Formula & Symmetry & Case & Functional & Remark & E$_{vac}$ − E$_{VBM}$ [eV] & expt. \\
\hline
cadmium monoxide (CdO) & - & thin film exposing the (110) face, about 14 Å thick, with magnesium in place of the outermost cadmium & SCAN & - & 5.36 & - \\
rhombohedral zinc silicon nitride (ZnSiN$_{2}$) & R3m, rhombohedral & (11$\bar{2}$0) facet, thickness t = 4.5 Å & PBE+D3(BJ) & - & 5.50 & - \\
orthorhombic WMoSe$_{4}$ & Pmma, orthorhombic & 2D form, 4L & PBE0@PBE & - & 5.41 & - \\
SnGeTeSe & - & 2D form & RPBE & doubtful & 3.96 & - \\
pyrite-type HAlO$_{2}$ & - & (001) facet, thickness t = 9.5 Å & PBE & - & 6.93 & - \\
Ta$_{2}$AsP & - & thin film exposing the (11$\bar{2}$0) face, about 10 Å thick, with bismuth in place of the outermost arsenic & vdW-DF-cx & - & 4.13 & - \\
w-BN & P63mc & (10-10) surface, 6.6 Å film & revTPSS & - & 5.75 & - \\
zinc blende aluminum monophosphide & F$\bar{4}$3m, cubic & (110) facet, thickness t = 11.6 Å & HSE06 & - & 6.24 & - \\
Ga3Al2P5 & Cm & (010) surface, 5.7 Å film & LDA & - & 5.68 & - \\
C & R-3m & sheet, 3 layers & LAK & - & 4.27 & C (graphene, P6/mmm): ionisation energy = 4.6 eV (monolayer) \\
beta-trigermanium tetranitride & P6$_{3}$/m, hexagonal & (0001) facet, thickness t = 6.2 Å & PBE0@PBE & - & 7.45 & - \\
cubic rubidium tetrahydridoborate & F$\bar{4}$3m, cubic & (001) facet, thickness t = 17.4 Å & r²SCAN & - & 6.86 & - \\
delafossite copper indium oxide & R$\bar{3}$m, rhombohedral & (11$\bar{2}$0) facet, thickness t = 8.3 Å & r²SCANh & - & 4.90 & - \\
zinc-blende CdTe & F-43m & (110) surface, 14.0 Å film & PW91 & - & 5.29 & ionisation energy = 5.78 eV ((110) face) \\
HgZnSe2 & P3m1 & (11-20) surface, 8.3 Å film & PBE & - & 5.61 & - \\
stishovite (silicon(IV) oxide) & P4$_{2}$/mnm, tetragonal & (100) facet, thickness t = 8.4 Å & HSEsol & - & 10.09 & SiO2 (amorphous): ionisation energy = 9.4 eV \\
monoclinic BiSbSe$_{3}$ & Cm, monoclinic & 2D form, layer number N = 1 & optB88-vdW & doubtful & 6.06 & - \\
orthorhombic Al$_{3}$P$_{2}$As & Imm2, orthorhombic & (010) facet, thickness t = 11.8 Å & PBE & - & 5.38 & - \\
cubic aluminium nitride (AlN) & Fm$\bar{3}$m, cubic & (001) facet, thickness t = 10.1 Å & r²SCAN & - & 4.92 & AlN (P63mc): ionisation energy = 9.5 eV (air-exposed epitaxial film, unchanged after sputter and anneal, synchrotron ARUPS) \\
indium monoarsenide (InAs) & - & thin film exposing the (110) face, about 9 Å thick, with antimony in place of the outermost arsenic & LAK & - & 4.61 & - \\
tetragonal AGS & - & (110) facet, thickness t = 14.0 Å & PBEsol & - & 5.94 & - \\
β-Ga2O3 & C2/m & (100) surface, 18.2 Å film & HSE06@PBE & - & 8.40 & - \\
monoclinic GeSiO$_{4}$ & P2$_{1}$/c, monoclinic & (001) facet, thickness t = 9.3 Å & LDA & - & 7.46 & - \\
In$_{2}$Al$_{2}$Se$_{3}$Te$_{3}$ & - & 2D form & PBEsol & doubtful & 5.39 & - \\